Simulation summary

When Li3YSc2S3Te3 [P31m] (+1.6% biaxial strain in the (10-10) plane) is calculated with HISS, the theoretical E_gap is 2.3 eV.
We ran r²SCAN on CdPb3Sn2Se4Te2 [C2] and found that its theoretical E_gap is 0.3 eV.
We ran HSEsol on PbB2ZrO6 [R-3] and found that its theoretical E_gap is 5.3 eV.
When MAX-phase niobium gallium carbide (ε_biax = +0.75% in the (0001) plane) is calculated with HISS, the theoretical E_gap is 0.0 eV.
We ran HSE on Cs2Pd3Se4 [Fmmm] (on the lattice of Cs2Ni3Se4) and found that its theoretical E_gap is 1.5 eV.
When monoclinic aluminum niobate ((001) biaxial strain, ε∥ = +2%, ε⊥ = 0) is calculated with SOGGA, the theoretical E_gap is 3.5 eV.
When lead(IV) sulfide [Pnnm] is calculated with LC-ωPBE, the theoretical E_gap is 5.5 eV.
When NbFeIr6 [P-6m2] is calculated with SCAN (remark: not the ground state), the theoretical E_gap is 0.0 eV.
We ran HSE on silicon diselenide [I-42d] (ε_biax = +3.6% in the (001) plane) and found that its theoretical E_gap is 3.5 eV. Measurements on unstrained SiSe2 (phase not stated) find a band gap of 2.4 eV.
We ran SCAN0 on ordered In0.25Al0.75As0.25P0.25Sb0.5 [Cm] and found that its theoretical E_gap is 2.0 eV.
We ran r2SCAN+D3(BJ) on nickel disulfide [P-3m1] and found that its theoretical E_gap is 0.0 eV. When NiS2 (cubic pyrite, Pa-3) is measured, the band gap is 0.5 eV (optical spectroscopy).
When ordered Sr0.5Ca1.5Zn [P4/mmm] is calculated with WC, the theoretical E_gap is 0.0 eV.
When TiRuAl2 [F-43m] (at 4 gigapascals) is calculated with B1WC, the theoretical E_gap is 1.2 eV.
We ran PBEsol+D3(BJ) on Li2SiS3 [Cc] and found that its theoretical E_gap is 3.3 eV.
We ran HSE on Hf2SnN [P63/mmc] (on the lattice of Hf2GeN) and found that its theoretical E_gap is 0.0 eV.
When Ba2Sc2O5 [C2/m] is calculated with HSE, the theoretical E_gap is 5.2 eV.
When AgGa2Ge [P4/mmm] is calculated with rVV10, the theoretical E_gap is 0.0 eV.
When BaSrMgP2 [Cm] is calculated with vdW-DF3-opt2, the theoretical E_gap is 1.0 eV.
We ran GGA-PBEsol on ditantalum silicide [I4/mcm] (ε_biax = +2.4% in the (110) plane) and found that its theoretical E_gap is 0.0 eV. In the lab, unstrained Ta2Si (I4/mcm) shows a band gap of 0 eV (metallic, no gap).
When ordered Pb2CdS1.5Se1.5 [C2/m] (+2.25% strain along [010], no Poisson relaxation) is calculated with HSE, the theoretical E_gap is 1.0 eV.
When MgYNi4 [F-43m] is calculated with HSE, the theoretical E_gap is 0.0 eV.
When InB4P3As2 [R3m] (at 6 GPa) is calculated with HSE, the theoretical E_gap is 0.0 eV.
We ran HISS on In2Ga3Al2As7 [R3m] and found that its theoretical E_gap is 1.2 eV.
When Ir2ZnAl [I4/mmm] is calculated with r2SCAN+SOC, the theoretical E_gap is 0.0 eV.